We ran HSE on MnSiO3 [C2/c] and found that its theoretical band gap is 4.2 eV.
We ran r²SCAN on Mn5Ir(1 0 0) surface [Cmmm] and found that its surface energy σ is 2.0 J/m2.
We ran r²SCAN on the (10-10) surface of gamma-MoC [P-6m2] and found that its surface energy σ is 3.5 J/m2.
When Pb2TiO4 [Pnma] is calculated with r2SCAN+rVV10, the calculated density is 7.15 g/cc, the formation energy with respect to competing phases is 130 meV atom⁻¹ and the cohesive energy E_c is 5.31 eV atom⁻¹.
We ran r2SCAN+rVV10 on YScAl(0 6 1) surface [Cmcm] and found that its vacuum work function is 3.4 eV.
We ran the study of adsorption in HSE06 (starting from r2SCAN's structures) on ordered In0.5Al0.5P(1 1 2) surface [P-4m2] and found that its CO adsorption energy (HSE06) is -0.50 eV.
When alpha-tungsten disilicide is calculated with GGA-PBEsol, the net magnetization is 0.0 μB per atom.
We ran G0W0 with spin-orbit coupling on Ba5Ge2N6 [P212121] and found that its theoretical band gap is 2.7 eV.
When Sr3Mn2O6 [I4/mmm] is calculated with r²SCAN, the elongation of the crystal's equilibrium form is 1, the flatness of the Wulff construction is 1.1, the surface area fraction of the dominant form on the equilibrium crystal shape is 40 %, the area-weighted mean surface energy from the Wulff construction is 0.89 J/m2, the formation energy of a 5 nm nanoparticle is -2.593 eV atom⁻¹ and the Wulff crystal sphericity is 0.90.
When phenacite-type LiZnAsO4 is calculated with a hybrid's calculation of manganese's light (HSE06 ΔSCF on r2SCAN+U's structure, scaled to measurement), the photon energy of Mn(II) emission is 2.359 eV.
When Sr2PBr [R-3m] is calculated with r2SCAN+rVV10, the V/N is 31 Å³/atom.
When a Cu dopant on a Hg site in ordered Hg0.25Zn0.75Te [Pmn21] is calculated with r2SCAN+rVV10, against HSE06's band edges, the energy of the defect's acceptor level (E_VBM = 0) is 0.31 eV and the distance of the deepest charge transition level from the closer band edge is 0.31 eV.
We ran GGA-PBEsol on an isolated S impurity in Ti2V2C3 [C2/m] and found that its C-site substitutional solution enthalpy of S is -0.97 eV, its ΔH_sol(S on C site) at saturation is 2.09 eV and its relaxation volume of S on the C site is 8.8 Å³.
Measurements on NiPSe3 (C2/m) find an optical gap of 1.2 eV. We ran r2SCAN+rVV10 on nickel phosphorus triselenide [C2/m] and found that its theoretical band gap is 1.2 eV.
We ran r²SCAN on BiGaO3 [Pcca] and found that its formation energy per atom is -1.7 eV atom⁻¹.
When La24ScTi7O48 [Cm] is calculated with HSE (remark: the magnetic order is undecided), the max. atomic moment is 0.62 μB and the saturation magnetisation μ_0M_s is 0.01 T.
When Zr2Ge3 [Fmmm] is calculated with r²SCAN, the V/N is 19 Å³/atom.
We ran r2SCAN+rVV10 on the (001) surface of NaGa3Ge [I4mm] and found that its surface energy σ is 0.9 J/m2.
When Zr3Si2(3 1 0) surface [P4/mbm] is calculated with r²SCAN, the surface energy σ is 2.1 J/m2.
When Pd5SnTe2(0 0 1) surface [I4/mmm] is calculated with RPBE, the DFT (RPBE) adsorption energy for H* is 0.84 eV.
We ran r²SCAN on the (11-1) surface of Rb2Nb3Cl9 [C2/m] and found that its surface energy σ is 0.2 J/m2.
We ran r²SCAN on Pd13Ge2 [C2/m] and found that its incompressibility is 174 GPa.
We ran HSE on MnIn8(PF6)7F6 [P1] and found that its theoretical band gap is 2.0 eV.
When Mo5Ge3 [I4/mcm] is calculated with r²SCAN, the incompressibility is 231 GPa.